DFT results

According to PBE0, ScInN2 (space group P4/mmm) has a theoretical bandgap of 2.40 eV.
When CdSe (P63mc) is measured, the volume is 28.05 Å³/atom (diffraction). According to DFT (r2SCAN), rock-salt CdSe has a V/N of 23.0 Å3/atom.